Calculated properties

WMoO₄ in Cm, no. 8, ultrathin sheet, 2-layer stack
functional: PBE+D3(BJ)
cleavage energy Ecl: 0.47 J/m^2

ScCu₂InO₄ in C2/m, no. 12
functional: MACE-MPA-0+D3(BJ) (machine-learned potential)
remark: without LO-TO splitting
highest phonon wavenumber at q = 0 (without LO–TO splitting): 654 cm-1

WAs in P63mc, (10-10) surface, 7.9 Å film
functional: DFT (PBE)
work function φ: 4.40 eV

R8 Ge, (101̄0) surface plane, 9.4 Å slab, dangling bonds saturated with H
functional: DFT (PBE)
ionization energy: 4.49 eV

InGaAlP₃ in P3m1, no. 156, (112̄0) surface plane, 4.0-Å-thick slab
functional: WC
calculated lowest direct band-gap energy E_dir: 2.091 eV

rutile MgF₂ in P4₂/mnm, no. 136
functional: DFT (PBE)
mean atomic volume: 11.6 Å3/atom
observed: volume = 10.88 Å³/atom (diffraction)

MgCdO2 in P4/mmm, (110) surface, 11.5 Å film
functional: HSE06@PBE
calculated lowest direct band-gap energy E_dir: 3.334 eV

BaSi₂ in P6/mmm, no. 191, (112̄0) surface plane, 10.2-Å-thick slab
functional: DFT (PBE)
DOS within ~0.2 eV of EF: 0.305 states/eV per atom

CoNiB in Ima2, no. 46
functional: PET-OMat-S (machine-learned potential)
bulk modulus B: 257 GPa

CdZnS₂ in P3m1, no. 156, neutral Zn self-interstitial, 36-atom supercell
functional: HSE06@PBE
remark: doubtful
calculated largest energy gap near the Fermi level: 1.423 eV

rock salt PbS, (001) surface plane, 14.8-Å-thick slab
functional: HSE06@PBE
CBM depth below vacuum: 3.39 eV
observed: PbS (Fm-3m): electron affinity = 4.6 eV (300 K)

MgSnSi₂O₆ in C2/c, no. 15
functional: r2SCAN+D3(BJ)
remark: doubtful: it includes the strain energy of another functional's geometry
enthalpy of formation: -2.73 eV per atom